According to r2SCAN, Hf₃TaCN₃ in No. 221 has an average volume per atom of 11.5 A^3/atom.

According to r2SCAN, Nb₄ZnAlC₂ in No. 187 has a heat of formation of -0.53 eV per atom.

At the AM05+SOC level, MgTi₂Ir in No. 225 shows a near-Fermi-level density of states (DOS, window half-width ≈ 0.2 eV) of 1.023 states/eV per atom and a mean carrier speed at the Fermi energy of 2.015 10⁵ m/s.

At the PBEsol level, In₂PSb in No. 160 shows an average volume per atom of 29.8 A^3/atom.

According to LDA, Cs₂CdS₂ in No. 72 has a heat of formation of -1.12 eV per atom.

At the DD-PBE0 level, Rb₂HI in No. 123 shows a computed energy gap of 5.12 eV.

At the optPBE-vdW level, PH₂F₃ in No. 63 (pressure: 2 GPa) (remark: without LO-TO splitting) shows a top zone-centre optical mode of 2623 1/cm.

According to HSE06, K₂Ag₂TiSe₄ in No. 21 has a computed minimum vertical band gap of 2.362 eV and a directional harmonic mean hole mass ⟨1/mh*⟩⁻¹ of 0.659 m₀.

At the SevenNet-0 (machine-learned potential) level, In₃Al₂P₃Sb₂ in No. 160 (sheared by +0.75% between the [11-20] and [0001] axes) (remark: without LO-TO splitting) shows a top zone-centre optical mode of 400 1/cm.

According to HSE06, SnGe₂SiO₈ in No. 12 has a computed minimum vertical band gap of 3.895 eV.

According to HSE06, SrB₂ZrS₃O₃ in No. 1 has an average electron effective mass of 1.77 m₀.

According to r2SCAN, MnHfBr₆ in No. 148 has a density ρ of 5.116 g/cm3, an average nearest-neighbor distance of 2.626 Å, a lattice constant a of 6.650 Å, a c of 18.12 Å and an avg. NN distance at the Br site (2 neighbors) of 2.654 Å.

At the SevenNet-l3i5 (machine-learned potential) level, Rb₂AcYTe₄ in No. 10 shows a heat of formation of -1.44 eV per atom.

At the r2SCAN level, Ge₄SSeTe₂ in No. 160 (remark: without LO-TO splitting) shows a top zone-centre optical mode of 238 1/cm.

At the r2SCAN+SOC level, W₄Ag in No. 139 shows a heat of formation of 0.51 eV per atom.

At the r2SCAN+SOC level, Rb2HgBr3Cl in Cm shows a heat of formation of -1.52 eV per atom.

According to HSE06, hexagonal TaB₂ has an average volume per atom of 9.1 A^3/atom. As measured, it has a volume of 8.98 Å³/atom (diffraction).

At the r2SCAN level, NbPO₅ in No. 129 ((100) in-plane biaxial strain of +1.6%, no out-of-plane cell relaxation) (remark: without LO-TO splitting) shows a top zone-centre optical mode of 1152 1/cm.

At the PET-MAD-S 1.6 (machine-learned potential) level, PbCl2F in I4/mmm shows an average volume per atom of 32.8 A^3/atom.

At the PET-OMat-S (machine-learned potential) level, SrZrO₃ in No. 62 (+1% biaxial strain parallel to (001)) shows an average volume per atom of 14.3 A^3/atom. When unstrained SrZrO3 (Pnma) is measured, the volume is 13.79 Å³/atom (diffraction).

At the PET-MAD-S 1.6 (machine-learned potential) level, Sn₂TiTe₆ in No. 12 (remark: doubtful: it includes the strain energy of another functional's geometry) shows a heat of formation of -0.34 eV per atom.

According to HSE06, WTiRuNi in No. 47 has a computed energy gap of 0.00 eV.

At the PBEsol level, RbCa₂BO₃Br₂ in No. 155 shows a heat of formation of -2.50 eV per atom.

According to PBEsol, ZrTiC in No. 189 has a heat of formation of -0.40 eV per atom.